{"compound": "Ta3W2Mo", "space_group": "P4/mmm", "method": "r2SCAN", "lattice constant a [Å]": 3.222, "lattice constant c [Å]": 9.670, "density [g/cm³]": 16.65, "mean distance to the nearest neighbour [Å]": 2.788}
{"compound": "Rh-Cd-In compound Rh2CdIn3", "space_group": "Fmmm, orthorhombic", "method": "r2SCAN", "lattice constant a [Å]": 5.996, "lattice constant b [Å]": 9.076, "lattice constant c [Å]": 9.272, "density [g/cm³]": 8.722, "mean distance to the nearest neighbour [Å]": 2.733}
{"compound": "Mg2Zn2S3Se", "space_group": "Pm", "system": "+0.8% uniaxial strain along [010]", "method": "r2SCAN", "lattice constant a [Å]": 6.440, "lattice constant b [Å]": 3.992, "lattice constant c [Å]": 6.844, "density [g/cm³]": 3.346, "mean distance to the nearest neighbour [Å]": 2.380, "shortest distance from Se to its first shell of neighbours [Å]": 2.449}
{"compound": "HfO2", "space_group": "P42/nmc", "system": "-3% biaxial strain in the (110) plane", "measured": "unstrained HfO2 (phase not stated): density 10.108 g/cm³ (X-ray diffraction)", "method": "r2SCAN", "lattice constant a [Å]": 3.530, "lattice constant c [Å]": 5.018, "density [g/cm³]": 11.19, "mean distance to the nearest neighbour [Å]": 2.050, "shortest distance from Hf to its first shell of neighbours [Å]": 2.050, "longest distance from Hf to its first shell of neighbours [Å]": 2.294}
{"compound": "beryllium zinc sulfide BeZn2S3", "space_group": "P3m1, trigonal", "method": "r2SCAN", "lattice constant a [Å]": 3.691, "lattice constant c [Å]": 9.077, "density [g/cm³]": 3.659, "mean distance to the nearest neighbour [Å]": 2.216}
{"compound": "CuC2N3", "space_group": "Cmcm, orthorhombic", "measured": "a = 3.563, b = 6.111, c = 15.259 Å (293 K, powder X-ray diffraction, on the paper's own axes)", "method": "HSE06+D3", "lattice constant a [Å]": 3.573, "lattice constant b [Å]": 6.217, "lattice constant c [Å]": 15.64, "density [g/cm³]": 2.477, "mean distance to the nearest neighbour [Å]": 1.290, "shortest distance from N to its first shell of neighbours [Å]": 1.163}
{"compound": "Ag-Cu compound Ag5Cu3", "space_group": "P4/mmm, tetragonal", "system": "+0.75% [110] uniaxial strain", "method": "r2SCAN", "lattice constant a [Å]": 2.883, "lattice constant c [Å]": 14.57, "density [g/cm³]": 10.01, "mean distance to the nearest neighbour [Å]": 2.671, "shortest distance from Ag to its first shell of neighbours [Å]": 2.683, "longest distance from Ag to its first shell of neighbours [Å]": 3.128}
{"compound": "CdCu2SiS2Te2", "space_group": "C2, monoclinic", "system": "-1% [001] uniaxial strain", "method": "HSE06", "lattice constant a [Å]": 12.38, "lattice constant b [Å]": 5.844, "lattice constant c [Å]": 5.751, "density [g/cm³]": 5.191, "mean distance to the nearest neighbour [Å]": 2.347, "shortest distance from Si to its first shell of neighbours [Å]": 2.161}
{"compound": "ordered SrTa0.5Nb0.5F7", "space_group": "Pm, monoclinic", "system": "-1.5% isotropic strain within the (001) plane", "method": "r2SCAN", "lattice constant a [Å]": 4.798, "lattice constant b [Å]": 7.108, "lattice constant c [Å]": 6.813, "density [g/cm³]": 5.128, "mean distance to the nearest neighbour [Å]": 2.011, "shortest distance from Ta to its first shell of neighbours [Å]": 1.912}
{"compound": "Ta-W compound TaW5", "space_group": "Cmmm, orthorhombic", "system": "-1.2% [001] uniaxial strain", "method": "r2SCAN", "lattice constant a [Å]": 4.525, "lattice constant b [Å]": 9.601, "lattice constant c [Å]": 4.450, "density [g/cm³]": 18.90, "mean distance to the nearest neighbour [Å]": 2.731, "shortest distance from Ta to its first shell of neighbours [Å]": 2.748}
{"compound": "AgAlGeO4", "space_group": "I-4", "method": "r2SCAN", "lattice constant a [Å]": 5.059, "lattice constant c [Å]": 7.826, "density [g/cm³]": 4.501, "mean distance to the nearest neighbour [Å]": 1.842}
{"compound": "Pt-Cu-Zn compound Pt2CuZn", "space_group": "Pmm2, orthorhombic", "method": "r2SCAN", "lattice constant a [Å]": 2.740, "lattice constant b [Å]": 3.799, "lattice constant c [Å]": 5.376, "density [g/cm³]": 15.41, "mean distance to the nearest neighbour [Å]": 2.597}
{"compound": "chalcopyrite AlAgS2", "measured": "a = 5.7, c = 10.26 Å (chalcopyrite, 298 K), density 3.94 g/cm³ (chalcopyrite)", "method": "r2SCAN", "lattice constant a [Å]": 5.723, "lattice constant c [Å]": 10.34, "density [g/cm³]": 3.903, "mean distance to the nearest neighbour [Å]": 2.333}
{"compound": "TiWS2Te2", "space_group": "P-6m2", "method": "r2SCAN+rVV10", "lattice constant a [Å]": 3.441, "lattice constant c [Å]": 13.02, "density [g/cm³]": 6.854, "mean distance to the nearest neighbour [Å]": 2.591}
{"compound": "cubic Al3Zr", "measured": "a = 4.073 Å (L1_2); Al3Zr (I4/mmm): density 4.098 g/cm³ (X-ray density)", "method": "r2SCAN", "lattice constant a [Å]": 4.085, "density [g/cm³]": 4.194, "mean distance to the nearest neighbour [Å]": 2.889, "shortest distance from Zr to its first shell of neighbours [Å]": 2.889, "longest distance from Zr to its first shell of neighbours [Å]": 2.889}
{"compound": "V-Al compound V2Al3", "space_group": "C2/m, monoclinic", "method": "r2SCAN", "lattice constant a [Å]": 9.145, "lattice constant b [Å]": 3.379, "lattice constant c [Å]": 6.425, "density [g/cm³]": 4.236, "mean distance to the nearest neighbour [Å]": 2.600, "β of the conventional cell [°]": 133.8}